Simulation summary

Sn4SeTe3 in P4/mmm, -1.5% biaxial strain in the (001) plane by DFT-r2SCAN => volume per atom 30.1 Å³/atom
orthorhombic GaIn2P2As in Imm2 by DFT-PBE => volume per atom 25.7 Å³/atom
trigonal Ge5Si in P3m1, biaxially strained by +0.75% in the (11-20) plane by Tersoff (force field) => volume per atom 22.4 Å³/atom
orthorhombic Mo2W3 in Fmmm, biaxially strained by -3% in the (001) plane by PET-MAD-S 1.6 (machine-learned potential) => volume per atom 15.3 Å³/atom
monoclinic NbTaK6S16 in C2 by DFT-PBE => volume per atom 27.5 Å³/atom
hexagonal SnAg3 in P-6m2 by DFT (LDA) (remark: doubtful) => volume per atom 18.1 Å³/atom; vs measured: SnAg3 (Pmmn): volume = 18.49 Å³/atom (diffraction)
cubic InN in F-43m, biaxially strained by -1% in the (001) plane by PBE+D3(BJ) => volume per atom 15.9 Å³/atom; vs measured: unstrained InN (P63mc): volume = 15.39 Å³/atom (diffraction)
tetragonal Sn2Ba3 in P4_32_12, uniaxial [001] strain of +1% by PET-MAD-S 1.6 (machine-learned potential) => volume per atom 39.8 Å³/atom
monoclinic NbTa5C3 in Cm, biaxially strained by -2% in the (100) plane by DFT-r2SCAN => volume per atom 13.5 Å³/atom
monoclinic ZnMgSi2N4 in P2_1, biaxially strained by +1.5% in the (001) plane by PET-OMAD-S (machine-learned potential) => volume per atom 10.7 Å³/atom
orthorhombic ZrSrO3 in Imma by DFT-PBE => volume per atom 14.2 Å³/atom; vs measured: ZrSrO3 (Pnma): volume = 13.79 Å³/atom (diffraction)
orthorhombic HfGe2NbO8 in C222, uniaxial [010] strain of -2.4% by PET-OMat-S (machine-learned potential) => volume per atom 12.6 Å³/atom
tetragonal Ti3SrBa2O9 in P4mm, biaxially strained by +1.6% in the (001) plane by rigid-ion Morse (force field) => volume per atom 12.8 Å³/atom
Zr2CSn MAX phase in P6_3/mmc, uniaxial [11-20] strain of -0.8% by PET-MAD-S 1.6 (machine-learned potential) => volume per atom 18.1 Å³/atom
monoclinic Re4Se3Te5 in Pm by rev-vdW-DF2 => volume per atom 23.5 Å³/atom
tetragonal Pd2SrGe2 in I4/mmm, 8 GPa by DFT-PBE => volume per atom 19.0 Å³/atom
PtNi3Al4 in P4/mmm by optB88-vdW => volume per atom 13.0 Å³/atom
monoclinic Ni8PtCo3 in C2/m by DFT-PBEsol => volume per atom 10.9 Å³/atom
ZnPb3O4 in P4mm, -0.5% uniaxial strain along [100] by PBE+D3(BJ) => volume per atom 18.4 Å³/atom
cubic CrS2 in Fd-3m, biaxially strained by -3% in the (001) plane by PET-OMat-S (machine-learned potential) => volume per atom 17.4 Å³/atom
spinel In2ZnO4 in Fd-3m by CHGNet 0.3.0 (machine-learned potential) => volume per atom 13.2 Å³/atom
BaSrNiWO6 in F-43m, -0.8% uniaxial strain along [001] by DFT-PBEsol => volume per atom 12.4 Å³/atom
cubic Al in Ia-3, 2.5 GPa by MACE-MPA-0 (machine-learned potential) => volume per atom 22.5 Å³/atom; vs measured: Al (Fm-3m) at ambient pressure: volume = 16.60 Å³/atom (diffraction)
Ti5MoN6 in C2/m by GFN1-xTB (tight binding) => volume per atom 9.1 Å³/atom
orthorhombic Ir3RuSi8 in Cmmm by DFT-PBEsol => volume per atom 15.2 Å³/atom
orthorhombic Sn8AuCo in C222 by DFT-PBEsol => volume per atom 23.1 Å³/atom
rhombohedral Zn5MgO6 in R3 by rigid-ion Morse (force field) => volume per atom 11.7 Å³/atom
tetragonal CuSnO2 in P4mm by r2SCAN+D3(BJ) (remark: doubtful: it relaxed to a cell whose proportions differ from the given one's by over 8%) => volume per atom 15.9 Å³/atom
NbTi2Mo3N6 in P3m1 by SevenNet-l3i5 (machine-learned potential) => volume per atom 10.2 Å³/atom
trigonal Al2NP in P3m1, biaxially strained by -0.75% in the (0001) plane by DFT-r2SCAN => volume per atom 14.8 Å³/atom
Pd3Ag3Sn2 in Pmm2, -2.4% biaxial strain in the (100) plane by PET-MAD-S 1.6 (machine-learned potential) => volume per atom 16.9 Å³/atom
rhombohedral Zn2SeTe in R3m by DFT-PBE => volume per atom 26.5 Å³/atom